Computed values

RuPd$_2$NiSi$_2$ in P3m1, #156
functional: PET-OMat-S (machine-learned potential)
elastic constant C11: 210.9 GPa
elastic constant C12: 282.9 GPa
elastic constant C13: 125.8 GPa
elastic constant C33: 104.4 GPa
elastic constant C44: 28.54 GPa

BaCaHf2O6 in Fm-3m
functional: SevenNet-0 (machine-learned potential)
shear modulus (Hill average): 97.26 GPa
Young's modulus (Hill average): 244.0 GPa
elastic constant C11: 326.4 GPa
elastic constant C12: 85.25 GPa
elastic constant C44: 84.21 GPa
Poisson's ratio (Hill average): 0.255

PbSnS$_2$, 2D sheet, +0.75% equibiaxial in-plane strain
functional: WC
remark: doubtful
ionization potential: 4.91 eV

zinc germanium nitride (ZnGeN$_2$) in P$\bar{6}$m2, #187
functional: LDA
density of states within about 0.2 eV of the Fermi level: 0.386 states/eV per atom
mean Fermi velocity: 3.290 10⁵ m/s

delta-H$_3$AlO$_3$, biaxial ε$_∥$ = +1%, (001) plane
functional: GGA-PBE
remark: doubtful
hole mass (harmonic mean over directions): 2.673 m_e

NiPt in R$\bar{3}$m, #166, constrained to the NiCu lattice
functional: AM05
density of states within about 0.2 eV of the Fermi level: 1.392 states/eV per atom
mean Fermi velocity: 3.724 10⁵ m/s
spin polarisation near the Fermi level: -44.12 %
largest spin moment on one atom: 0.548 μB
experimental value: unstrained Ni0.5Pt0.5 (alloy, Fm-3m): ordered moment = 0.28 μB (for Ni, magnetic diffuse neutron scattering)

RbFeTe2 in C2/c, -0.75% biaxial strain in the (100) plane
functional: GGA-PBE
longest distance from Rb to its first shell of neighbours: 3.955 Å
strain normal to the (100) plane: 0.909 %

ordered Hf$_{0.25}$Zr$_{0.75}$ in P$\bar{6}$m2, #187
functional: RPBE
density of states within about 0.2 eV of the Fermi level: 0.975 states/eV per atom
mean Fermi velocity: 3.045 10⁵ m/s